Compound, Space group, System, Method, Remark, Result, experiment
Sr2FeTaO6, P21/c, "(010) surface, 11.2 Å film", r²SCAN+rVV10, not the ground state, net magnetic moment μ 0.5 Bohr magnetons per atom, -
(001)-oriented orthorhombic Mg5Pt6Al surface, "Immm, no. 71", 18.7 Å thick film, r²SCAN, -, D(E) averaged from about 0.2 eV below to about 0.2 eV above EF 0.316 states/eV per atom, -
Ti3AuN2, P63/mmc, "neutral Au vacancy, 48-atom cell", PBEsol+DMFT, -, maximum long-time d-shell magnetic moment in the paramagnetic phase 0.146 Bohr magnetons; highest instantaneous on-site magnetic moment of the d electrons 1.517 Bohr magnetons, -
rhombohedral ScTl2InBr6, "R3, no. 146", "S_Br (site 2 of 2), 1 out of 18", HISS, -, calculated largest spacing between adjacent energy levels near the Fermi level 1.569 eV; calculated energy gap between occupied and unoccupied states 1.282 eV; total spin moment per cell 1 Bohr magnetons; highest spin moment of any atom 0.265 Bohr magnetons, -
(10-10)-oriented hexagonal manganese monogermanide surface, "P6/mmm, no. 191", 11.6 Å thick film, r²SCAN+rVV10, -, calculated band gap 0.0 eV, "bulk MnGe (P213): band gap = 0 eV (a metal, no gap)"
(101)-oriented tetragonal YNi2Cu4 surface, "I4/mmm, no. 139", 7.6 Å thick film, r²SCAN, -, D(E) averaged from about 0.2 eV below to about 0.2 eV above EF 0.618 states/eV per atom, -
(10-10)-oriented hexagonal La3PdSn3Ge2 surface, "P-62m, no. 189", 6.6 Å thick film, BEEF-vdW, doubtful: it includes the strain energy of another functional's geometry, surface energy σ 0.7 J m-2, -
rhombohedral ordered Sn0.2Ge0.8S0.4Se0.6, "R3m, no. 160", "neutral Se_Sn, 40-atom host supercell, chemical potentials taken from the elemental phases", GGA-PBEsol, -, defect formation energy 1.8 eV, -
rhombohedral ordered AlP0.25Sb0.75, "R3m, no. 160", "neutral V_Al (site 1 of 4), 32-atom supercell", r²SCAN, -, mean outward relaxation of the nearest neighbours around the defect -0.204 Å; largest displacement of a host atom 0.243 Å, -
tetragonal VAu6Ag, "P4/mmm, no. 123", "neutral Va_Au (next to 8 Au and 4 V), 32-atom host supercell, chemical potentials taken from the elemental phases", MACE-MPA-0 (machine-learned potential), -, defect formation energy 0.8 eV, -
trigonal YbCdGe, "P31m, no. 157", "neutral Cd_Ge (next to 6 Cd and 3 Yb), 27-atom supercell", HSE, -, D(E) averaged from about 0.4 eV below to about 0.4 eV above EF 0.262 states/eV per atom, -
(100)-oriented tetragonal Rb4OBr2 surface, "I4/mmm, no. 139", 10.8 Å thick film, HSE, -, mean nearest-neighbor separation 2.926 Å; height difference between the highest and lowest nuclei in the film 8.577 Å; shortest interatomic contact 2.624 Å, -
spinel Mg2VO4, -, "Mn_V, 1 out of 4", GGA-PBEsol, -, D(E) averaged from about 0.4 eV below to about 0.4 eV above EF 0.360 states/eV per atom; spin polarisation in the vicinity of the Fermi level 87.61 %; total spin moment per cell 6 Bohr magnetons; highest spin moment of any atom 3.556 Bohr magnetons, -
(010)-oriented orthorhombic Hf3Ni2Zn9 surface, "Immm, no. 71", 9.1 Å thick film, GGA-PBEsol, -, D(E) averaged from about 0.2 eV below to about 0.2 eV above EF 0.619 states/eV per atom, -
monoclinic Ba2LaZrO6, "C2/m, no. 12", "neutral V_Ba, 30-atom host supercell, chemical potentials taken from the elemental phases", GGA-PBEsol, doubtful: a reported test of magnetic order or of stability may not show what is said of it, defect formation energy 7.0 eV, -
zeta-diniobium pentoxide, -, "Y_Nb, 8.33% Y doping", DSH, -, calculated energy gap between occupied and unoccupied states 3.319 eV; total spin moment per cell 2 Bohr magnetons; highest spin moment of any atom 0.836 Bohr magnetons, -